Computed values

DFT (r2SCAN) predicts that Os2YGe2 (No. 139) has a mean atomic volume of 18 Å3/atom. r²SCAN+U gives V2GaO4F (No. 12) a mean atomic volume of 12 Å3/atom. DFT (r2SCAN) gives Nb6SnBaRb6O21 (No. 146) a mean atomic volume of 14 Å3/atom. r²SCAN+U predicts that V2Cu2O7 (No. 62) has a mean atomic volume of 14 Å3/atom. In the lab, V2Cu2O7 (Fdd2) shows a volume of 12.67 Å³/atom (diffraction). DFT (r2SCAN) gives MnAg2O3 (No. 12) a mean atomic volume of 12 Å3/atom. DFT (r2SCAN) predicts that RhLi3 (No. 62) has a mean atomic volume of 14 Å3/atom. r²SCAN+rVV10 gives ordered In1.5Al0.5TiSe5 (No. 8) a mean atomic volume of 25 Å3/atom. r²SCAN+rVV10 predicts that AlNaGe2Si (No. 156) has a mean atomic volume of 21 Å3/atom. DFT (r2SCAN) gives LiNbO2 (P63/mmc) a mean atomic volume of 10 Å3/atom. As measured, it has a volume of 9.66 Å³/atom (diffraction). DFT (r2SCAN) predicts that Zn3Fe (No. 221) has a mean atomic volume of 13 Å3/atom. r²SCAN+rVV10 gives cubic BiK3 a mean atomic volume of 39 Å3/atom. As measured, BiK3 (P63/mmc) has a volume of 45.17 Å³/atom (diffraction). hybrid DFT (HSE06) gives HgIn2SnP4 (I-4) a mean atomic volume of 26 Å3/atom. DFT (r2SCAN) predicts that Ga5N4 (No. 6) has a mean atomic volume of 12 Å3/atom. r²SCAN+U predicts that Cu5Co3GaAlO10 (R3m) has a mean atomic volume of 10 Å3/atom. r²SCANh gives CsLu(O2)2 (I41/a) a mean atomic volume of 18 Å3/atom. DFT (r2SCAN) predicts that Cs3YSb2 (Ibam) has a mean atomic volume of 51 Å3/atom.